Simulation summary

TaNb3Ni2 (Amm2), -2.4% biaxial strain in the (100) plane by DFT-HSE06 => mean atomic volume 15.1 Å3/atom
Mg2Cd2SeS3 (No. 5) by PET-MAD-S 1.6 (machine-learned potential) => mean atomic volume 24.8 Å3/atom
Ca3Mg (P-6m2) by DFT-PBEsol => mean atomic volume 36.4 Å3/atom
TiTa2V3C6 (No. 99) by SevenNet-0 (machine-learned potential) => mean atomic volume 10.0 Å3/atom
RhAcH6 (No. 166), -3% isotropic strain within the (0001) plane by PBEsol+SOC => mean atomic volume 9.3 Å3/atom
AgAuPtY (No. 119), -0.5% uniaxial deformation along [001] by DFT-HSE06 => mean atomic volume 18.7 Å3/atom
AuPd2In (P4/mmm) by OFR2 => mean atomic volume 16.3 Å3/atom
In2BBi3 (No. 8) by PET-OMAD-S (machine-learned potential) => mean atomic volume 25.4 Å3/atom
RuO2 (Pa-3) by PET-MAD-S 1.6 (machine-learned potential) => mean atomic volume 9.4 Å3/atom [expt.: RuO2 (P42/mnm): volume = 10.45 Å³/atom (diffraction)]
β-gallium(II) selenide, -1% isotropic strain within the (10-10) plane by r2SCAN+D3(BJ) => mean atomic volume 24.2 Å3/atom [expt.: unstrained GaSe (P63/mmc): volume = 24.13 Å³/atom (diffraction)]
ordered PtAl0.75Ga0.25 (No. 229) by vdW-DF3-opt2 => mean atomic volume 14.6 Å3/atom
ordered AlP0.75Sb0.25 (No. 25) by DFT-HSE06 => mean atomic volume 22.4 Å3/atom
Pt3BaGe2 (No. 191) by OFR2 => mean atomic volume 19.4 Å3/atom
HfZn2 (P-3m1) by vdW-DF3-opt2 => mean atomic volume 16.2 Å3/atom [expt.: HfZn2 (Fd-3m): volume = 16.34 Å³/atom (diffraction)]
Mg2BC2 (I4/mmm) by MS1 => mean atomic volume 11.5 Å3/atom
Fr5CuO2Po (P4/mmm), +0.5% uniaxial strain along [110] by DFT-PBEsol => mean atomic volume 39.0 Å3/atom